Simulation summary

CGe$_{4}$Hf$_{2}$Si$_{3}$ (R3m) / PBE / mean atomic volume: 18.1 Å^3/atom
Nb$_{2}$Se$_{3}$ (P2$_{1}$/m), -1% (001) biaxial strain / r²SCAN / N(E) within ~0.2 eV of E$_{F}$: 0.466 states/eV per atom / strain energy: 1.972 meV atom⁻¹ / direction-averaged in-plane stress σ$_{ip}$ (positive for tension): -1.296 GPa
NiAs-type MnSb (P6$_{3}$/mmc), ISPIN = 1 / PBE (remark: doubtful) / total energy relative to the ferromagnetically initialized calculation: 335.8 meV per Mn atom
ordered Sn$_{0.25}$Si$_{0.25}$Ge$_{0.5}$ (Cm), -3% (100) biaxial strain / PBEsol / a-axis length: 13.79 Å / b: 3.996 Å / cell parameter along the c axis: 11.33 Å / mass per unit volume: 5.102 g/cc / avg. NN distance r$_{NN}$: 2.453 Å / minimum first-shell coordination distance d$_{min}$ of Sn: 2.547 Å
HfO$_{3}$Pb (Pm-3m), keeping the PbTiO$_{3}$ lattice / HSE06 / calculated direct gap E$_{g}$,dir: 3.486 eV; vs observed: unstrained HfO3Pb (perovskite, Pbam): band gap 3.4 eV (optical measurement)
rock-salt SrTe (Fm-3m), -2.4% (111) biaxial strain / PBEsol (remark: without LO-TO splitting) / highest phonon wavenumber at q = 0 (without LO–TO splitting): 129 cm^-1
NiO, freestanding sheet, uniaxial strain ε$_{yy}$ = -1.6%, y in-plane and ⊥ shortest lattice vector / PBE / E$_{vac}$ − E$_{F}$: 4.89 eV
O$_{6}$Ti$_{2}$Zr (Immm) / r²SCAN / formation enthalpy: -3.28 eV atom⁻¹
LaO$_{4}$Ta (Cmmm) / r²SCAN / mean atomic volume: 14.8 Å^3/atom; vs observed: LaO4Ta (Cmc21): volume 13.63 Å³/atom (diffraction)
IrTaV (Pnma) / PET-OMat-S (machine-learned potential) / G$_{VRH}$: 58.59 GPa / E$_{Hill}$: 161.5 GPa
gamma-CuTi-type AgTi, uniaxially strained by +2.25% along [001] / EAM (force field) / strain energy: 1.242 meV atom⁻¹ / uniaxial tensile stress (negative in compression): 1.022 GPa
Cl$_{3}$Sc (R-3), +4.5% (0001) biaxial strain / PBE+D3(BJ) / direction-averaged in-plane stress σ$_{ip}$ (positive for tension): 2.281 GPa
In$_{5}$N$_{6}$Y (P2/m) / PBEsol / formation enthalpy: -0.21 eV atom⁻¹
Cs$_{4}$PbSe$_{6}$Sn (Cm), +1% (001) biaxial strain / LDA / mean atomic volume: 37.5 Å^3/atom
ZnSiO3 (Cm), +2% biaxial strain in the (001) plane / rigid-ion Morse (force field) / strain energy: 8.184 meV atom⁻¹ / direction-averaged in-plane stress σ$_{ip}$ (positive for tension): 6.313 GPa
AlO$_{2}$Se$_{2}$V (Cmmm), keeping the AlTaO$_{2}$Se$_{2}$ lattice / PBEsol / net magnetic moment μ: 0.16 μB per atom